compound	space group	experiment	theory	remark	enthalpy of formation [eV per atom]
AlB3N3As	R3m	-	LAK	doubtful: it includes the strain energy of another functional's geometry	-0.5
AuCu4Ag	F-43m	-	PET-OMat-S (machine-learned potential)	-	0.0
Hg3ZnSeTe3	R3m	-	r²SCAN+D3(BJ)-ATM	-	-0.3
intermetallic TaNi4Al5	P4/mmm	-	PBEsol	-	-0.6
intermetallic Ca2RhPdGa	Imm2	-	GAM	-	-0.5
intermetallic Sr2AgGa	P4/mmm	-	r2SCAN	-	-0.3
intermetallic Hf3RuCd2	P4/mmm	-	r²SCAN+D3(BJ)	-	-0.2
Ge2Sn3	R3m	-	optPBE-vdW	-	0.0
hafnium niobium nitride HfNb2N	P4/nmm	-	LDA	doubtful: it includes the strain energy of another functional's geometry	-1.0
intermetallic TiNbCo4Al2	Pmm2	-	LDA	doubtful: it includes the strain energy of another functional's geometry	-0.3
HfPd	P4/nmm	HfPd (Cmcm): formation enthalpy = -134.8 kJ/mol, or -0.6986 eV/atom (high-temperature mixing calorimetry at 1400 K)	RPA@r²SCAN	-	-0.6
TiRhPtIn	I-4m2	-	RPA@r²SCAN	-	-0.8
NaHgSbS4	I-4	-	PET-MAD-S 1.6+D3(BJ) (machine-learned potential)	-	-0.5
cadmium lead telluride CdPbTe2	R-3m	-	LDA	-	-0.3
Hf2SSeTe2	Imm2	-	N12	-	-0.9
BaTa2O6	P4/mmm	-	PBEsol	-	-3.1
strontium calcium zinc arsenide SrCaZnAs2	Cmc21	-	PBEsol	-	-1.0
Pd2Ni2GeSi	P4mm	-	PET-OMat-S (machine-learned potential)	-	-0.6
intermetallic TaIrNi	P63/mmc	-	PET-OMat-S (machine-learned potential)	-	-0.5
AuSiAs	R3m	-	PBEsol	-	0.0
BaMgAg2Al	Imm2	-	PBEsol	-	-0.2
tin cadmium telluride SnCd2Te3	Pmn21	-	PBEsol	-	-0.3
barium calcium bismuth fluoride BaCaBiF	P4/nmm	-	WC	-	-2.0
intermetallic Sc2ZnAl3	R-3m	-	r2SCAN	-	-0.5